orthorhombic NbCoCu [Imma, orthorhombic], +1.6% biaxial strain in the (001) plane, other dimensions held by r2SCAN => near-Fermi-level density of states (DOS, window half-width ≈ 0.2 eV) 1.019 states/eV per atom, spin polarization around the Fermi energy 1.44 %, maximum local spin moment 1.524 μB
monoclinic PtNi3GeSi3 [Pm, monoclinic] by r2SCAN => near-Fermi-level density of states (DOS, window half-width ≈ 0.2 eV) 0.303 states/eV per atom
rhombohedral ordered Hf0.2Ti0.8N [R-3m, rhombohedral], -1% biaxial strain in the (0001) plane by PBEsol => near-Fermi-level density of states (DOS, window half-width ≈ 0.2 eV) 0.415 states/eV per atom, strain energy Es 3.327 meV/atom, mean biaxial stress (tension positive) -5.377 GPa
orthorhombic Zr3Ta3Ga4 [Amm2, orthorhombic], -0.8% biaxial strain in the (001) plane by PBE => near-Fermi-level density of states (DOS, window half-width ≈ 0.2 eV) 0.716 states/eV per atom, strain energy Es 2.161 meV/atom, mean biaxial stress (tension positive) -2.305 GPa
B2 HfPt [Pm-3m] by PBEsol => near-Fermi-level density of states (DOS, window half-width ≈ 0.2 eV) 0.788 states/eV per atom, mean Fermi speed 6.240 10⁵ m/s, C11 221.6 GPa, C44 50.70 GPa
tetragonal CoNiSi4 [P4/mmm, tetragonal], +0.75% uniaxial strain along [100] by PBE => near-Fermi-level density of states (DOS, window half-width ≈ 0.2 eV) 0.197 states/eV per atom, strain energy Es 0.406 meV/atom, uniaxial tensile stress (negative in compression) 1.538 GPa
AlB2-type YB2, +0.8% biaxial strain in the (0001) plane by PBE => near-Fermi-level density of states (DOS, window half-width ≈ 0.2 eV) 0.318 states/eV per atom, mean Fermi speed 6.048 10⁵ m/s, strain energy Es 1.611 meV/atom, mean biaxial stress (tension positive) 3.050 GPa
tetragonal WCu [P4/nmm, tetragonal] by SCAN => near-Fermi-level density of states (DOS, window half-width ≈ 0.2 eV) 0.455 states/eV per atom, mean Fermi speed 4.400 10⁵ m/s
hexagonal HfN [P63/mmc, hexagonal] by LDA => near-Fermi-level density of states (DOS, window half-width ≈ 0.2 eV) 0.371 states/eV per atom, mean Fermi speed 5.565 10⁵ m/s
trigonal Si2CGe [P3m1, trigonal] by PBEsol => near-Fermi-level density of states (DOS, window half-width ≈ 0.2 eV) 0.256 states/eV per atom, mean Fermi speed 5.516 10⁵ m/s
rhombohedral Ta2CS [R-3m, rhombohedral], -1.2% biaxial strain in the (10-10) plane by PBE => near-Fermi-level density of states (DOS, window half-width ≈ 0.2 eV) 0.322 states/eV per atom, mean Fermi speed 5.851 10⁵ m/s
cubic Laves phase CaPd2, on the lattice of EuPd2 by PBEsol => near-Fermi-level density of states (DOS, window half-width ≈ 0.2 eV) 0.572 states/eV per atom
tetragonal ZnGeSn2N4 [I-4, tetragonal], -0.8% biaxial strain in the (001) plane by PBEsol => near-Fermi-level density of states (DOS, window half-width ≈ 0.2 eV) 0.178 states/eV per atom, strain energy Es 0.838 meV/atom, mean biaxial stress (tension positive) -0.947 GPa
orthorhombic HfSnS4 [Cmmm, orthorhombic], +1.5% uniaxial strain along [100] by PBEsol => near-Fermi-level density of states (DOS, window half-width ≈ 0.2 eV) 0.073 states/eV per atom, strain energy Es 2.486 meV/atom, uniaxial tensile stress (negative in compression) 2.454 GPa
rhombohedral ordered HfSi1.5Ge0.5C2 [R3m, rhombohedral] by LDA => near-Fermi-level density of states (DOS, window half-width ≈ 0.2 eV) 0.167 states/eV per atom
monoclinic ordered Sn0.875Si0.125 [Cm, monoclinic] by PBE (remark: doubtful) => near-Fermi-level density of states (DOS, window half-width ≈ 0.2 eV) 0.068 states/eV per atom
orthorhombic AgSb2Au [Cmmm, orthorhombic], at 4.5 GPa by PBEsol => near-Fermi-level density of states (DOS, window half-width ≈ 0.2 eV) 0.383 states/eV per atom, mean Fermi speed 12.29 10⁵ m/s
C54 TiSi2 [Fddd], -1.2% uniaxial strain along [100] by PBE => near-Fermi-level density of states (DOS, window half-width ≈ 0.2 eV) 0.357 states/eV per atom
trigonal TiPdTe4 [P-3m1, trigonal] by LDA => near-Fermi-level density of states (DOS, window half-width ≈ 0.2 eV) 0.529 states/eV per atom
tetragonal Fe3CoNi2 [P4/mmm, tetragonal], +2% biaxial strain in the (001) plane, other dimensions held by PBEsol => near-Fermi-level density of states (DOS, window half-width ≈ 0.2 eV) 0.906 states/eV per atom, spin polarization around the Fermi energy -64.64 %, maximum local spin moment 2.773 μB
tetragonal Au3In3N2Sb2 [P4mm, tetragonal], at 1 GPa by RPBE => near-Fermi-level density of states (DOS, window half-width ≈ 0.2 eV) 0.463 states/eV per atom
hexagonal MoAsI [P-6m2, hexagonal], at 1.5 GPa by PBE => near-Fermi-level density of states (DOS, window half-width ≈ 0.2 eV) 0.876 states/eV per atom
RuCrCN [P63mc] by r2SCAN => near-Fermi-level density of states (DOS, window half-width ≈ 0.2 eV) 0.677 states/eV per atom
tetragonal ZnPbS2 [P4mm, tetragonal], at 4 GPa by LDA (VWN) (remark: doubtful) => near-Fermi-level density of states (DOS, window half-width ≈ 0.2 eV) 0.155 states/eV per atom
TiNb2MoN4 [P3m1] by optB88-vdW => near-Fermi-level density of states (DOS, window half-width ≈ 0.2 eV) 0.405 states/eV per atom
tetragonal MoSiC2 [P-4m2, tetragonal] by r2SCAN => near-Fermi-level density of states (DOS, window half-width ≈ 0.2 eV) 0.677 states/eV per atom, mean Fermi speed 3.807 10⁵ m/s
fcc Ta by MS2 => near-Fermi-level density of states (DOS, window half-width ≈ 0.2 eV) 1.176 states/eV per atom, mean Fermi speed 5.791 10⁵ m/s
orthorhombic TiVGe4 [F222, orthorhombic] by PBEsol => near-Fermi-level density of states (DOS, window half-width ≈ 0.2 eV) 0.445 states/eV per atom
hexagonal CoPd [P-6m2, hexagonal] by RPBE => near-Fermi-level density of states (DOS, window half-width ≈ 0.2 eV) 0.985 states/eV per atom, mean Fermi speed 3.417 10⁵ m/s, spin polarization around the Fermi energy -73.01 %, maximum local spin moment 1.964 μB [experiment: Co0.5Pd0.5 (alloy, Fm-3m): ordered moment = 1.97 μB (for Co, magnetic diffuse neutron scattering)]
orthorhombic IrNiSi2 [Pmn21, orthorhombic] by PBEsol => near-Fermi-level density of states (DOS, window half-width ≈ 0.2 eV) 0.170 states/eV per atom
monoclinic Pt3NiGeSi3 [Pm, monoclinic] by revTPSS => near-Fermi-level density of states (DOS, window half-width ≈ 0.2 eV) 0.288 states/eV per atom
tetragonal TlHF2 [P4/mmm, tetragonal], on the lattice of InHF2 by PBEsol => near-Fermi-level density of states (DOS, window half-width ≈ 0.2 eV) 0.076 states/eV per atom